- Ti3Si4C7 [R3m], at p = 1.5 GPa: PET-OMat-S (machine-learned potential) average volume per atom 12 Å3/atom
- C6H6N2O4S [Cc]: PET-MAD-S 1.6+D3(BJ) (machine-learned potential) average volume per atom 10 Å3/atom; vs measured: volume = 10.65 Å³/atom (291 K, diffraction)
- Mo4NbN4 [I4/m]: MACE-MPA-0 (machine-learned potential) average volume per atom 11 Å3/atom
- Fe2Pd3Ni3 [Pmmm]: r²SCAN+rVV10 average volume per atom 13 Å3/atom
- Pb2SSe [Pmn21]: DFT (r2SCAN) average volume per atom 28 Å3/atom
- Ru2B3 [P63/mmc]: DFT (r2SCAN) average volume per atom 9 Å3/atom; vs measured: volume = 9.36 Å³/atom (diffraction)
- Fe2CoNi8 [C2/m]: EAM (force field) average volume per atom 11 Å3/atom
- HgSn3TeSe3 [Amm2]: DFT (r2SCAN) average volume per atom 28 Å3/atom
- TiV2CrN4 (titanium vanadium chromium nitride) [R3m]: PET-OMat-S (machine-learned potential) average volume per atom 9 Å3/atom
- CsMg2Cd2As3 (cesium magnesium cadmium arsenide) [Pmmm]: hybrid DFT (HSE06) average volume per atom 28 Å3/atom
- TcAuF6 (technetium gold fluoride) [R-3]: PET-MAD-S 1.6 (machine-learned potential) average volume per atom 14 Å3/atom
- Se2Br [C2/m]: r²SCAN+D3(BJ) average volume per atom 28 Å3/atom
- CaTiAs2O8 [C2/m]: DFT (PBEsol) average volume per atom 13 Å3/atom
- intermetallic Mg2WMo [P4mm]: WC average volume per atom 18 Å3/atom
- D022 TiAl3 [I4/mmm]: mBEEF average volume per atom 16 Å3/atom
- MnAu2Ga [Fm-3m]: MACE-MPA-0 (machine-learned potential) average volume per atom 17 Å3/atom
- Ta4CdC2As [P-6m2]: DFT (PBEsol) average volume per atom 15 Å3/atom
- Mg2HfIn [P4/mmm]: DFT (PBEsol) average volume per atom 21 Å3/atom
- Cd3Zn2S3Te2 [I-4m2]: DFT (r2SCAN) average volume per atom 27 Å3/atom
- C22H17N [C2], at p = 1 GPa: r²SCAN+D3(BJ)-ATM average volume per atom 9 Å3/atom; vs measured: C22H17N (C2) at ambient pressure: volume = 9.67 Å³/atom (133 K, diffraction)
- BaSc2FeO6 [R-3]: PET-OMat-S (machine-learned potential) average volume per atom 14 Å3/atom
- intermetallic Sc6Ru3Rh2 [Immm]: DFT (PBEsol) average volume per atom 17 Å3/atom
- MgPt2Al [P4/mmm], +0.5% uniaxial strain along [001]: LAK average volume per atom 15 Å3/atom
- intermetallic Ca2Al3Ga5 [Amm2]: DFT (r2SCAN) average volume per atom 20 Å3/atom